DFT (PBEsol) predicts that orthorhombic MgHg₃ZnTe₅ [Imm2] (+0.75% (100) biaxial strain) has an energy relative to the unstrained cell of 0.761 meV/atom and a mean in-plane stress, positive in tension of 0.499 GPa.
DFT (PBEsol) predicts that tetragonal Na₂Mn₂PAs [P4mm] (alternating spin-up and spin-down (001) planes) has a volume of 16.8 Å³ per atom.
DFT (LDA) gives tetragonal MnAuSb [P4/nmm] a net moment of 0.00 μB per atom.
DFT (r2SCAN) predicts that triclinic Ca₂PdVO₅ [P1̄] has a largest spin moment on one atom of 0.850 μB.
SCAN gives B20 RhGe a volume of 14.7 Å³ per atom. In experiments on RhGe (Pnma), the volume is 15.01 Å³/atom (diffraction).
MACE-MPA-0 (machine-learned potential) gives hexagonal CoTe [P6₃/mmc] (+1.5% (0001) biaxial strain) a volume of 18.1 Å³ per atom.
rev-vdW-DF2 predicts that trigonal Si₂SbAsTe₅ [P3m1] (P3m1 configuration, 30% heteroatomic pairs) has a calculated band gap of 0.00 eV.
DFT (r2SCAN) predicts that triclinic Hg₄SeTe₂S [P1] (remark: doubtful: it includes the strain energy of another functional's geometry) has an energy of formation of -0.18 eV per atom.
hybrid DFT (HSE06) gives tetragonal PrBi₂O₄Br [P4/mmm] (cell parameters taken from PrBi₂O₄I) a net moment of 0.25 μB per atom.
GFN1-xTB (tight binding) predicts that SnSiGe2 [Pm] (+3% shear strain between [001] and [010]) has an energy relative to the unstrained cell of 1.990 meV/atom and a shear stress of 0.836 GPa.
rSCAN predicts that a sheet of WSSe has a calculated smallest direct gap of 1.948 eV.
DFT (PBEsol) predicts that monoclinic K₅SnAs₃ [P2₁/c] (-0.5% (001) biaxial strain) has a volume of 31.9 Å³ per atom. As measured, unstrained K5SnAs3 (P21/c) has a volume of 32.29 Å³/atom (293 K, diffraction).